Ga2Zr9C6 (No. 10) | r²SCAN | net magnetization 0.00 μB/atom
Ba2MnPd2 (P-3m1) | r²SCAN+rVV10 | formation energy per atom -0.41 eV per atom
Zn2CoTi (No. 139) | r²SCAN | formation energy per atom -0.13 eV per atom
Sc11Ni8Bi11 (C2), (001) surface | r²SCAN | adsorption energy of the undissociated CH4 molecule with the r²SCAN meta-GGA -0.18 eV
V15KF48 (No. 2) | r²SCAN+U | incompressibility 28 GPa
Ti2ThCu2O7 (No. 63) | HSE06 | formation energy per atom -2.63 eV per atom
Mg27Sr14Sb28 (No. 143) | r²SCAN | average volume per atom 30.8 Å³/atom
Nb6Ti2Mg2NaN11 (No. 166) | r²SCAN | average volume per atom 10.5 Å³/atom
RuOF2 (No. 65) | r²SCAN | highest magnetic moment on any atom 0.58 μ_B | magnetisation μ0M 0.00 T | E(lowest non-FM order) − E(FM) -56 meV per magnetic atom
AlAgF6 (No. 148) | r²SCAN+rVV10 | net magnetization 0.25 μB/atom
GdCa6KF16 (No. 187) | r²SCAN | average volume per atom 12.6 Å³/atom
x-dicalcium silicate | PBEsol ΔSCF, scaled to measurement | est. first 4f-to-5d transition energy of Ce(III) in absorption 3.61 eV
titanium triselenide (No. 54) | rev-vdW-DF2 | net magnetization 0.00 μB/atom
VBi9O16 (No. 85) | r²SCAN | computed energy gap 2.88 eV
Ge2SO12Se3(11-20) (No. 148) | r²SCAN+rVV10 | surface formation energy 1.00 J/m2
MgAc2GeO6(010) (No. 36) | r²SCAN | surface formation energy 0.85 J/m2